At the DFT (PBEsol) level, alpha-Zr shows a C$_{13}$ of 73.21 GPa, a C$_{33}$ of 172.9 GPa, a C$_{44}$ of 22.15 GPa, a ν$_H$ of 0.358, a polycrystalline longitudinal sound velocity of 4.560 km s⁻¹ and an aggregate shear-wave velocity V$_S$ of 2.146 km s⁻¹. Experimentally, Zr (P63/mmc) has a C13 of 65.3 GPa (single crystal, ultrasonic), a C33 of 164.8 GPa (hcp, single crystal, 298 K), a C44 of 32 GPa (single crystal, ultrasonic), a Poisson's ratio of 0.35 (α), a longitudinal speed of sound of 4.77 km/s (ultrasonic) and a transverse speed of sound of 2.25 km/s (polycrystal, 293 K).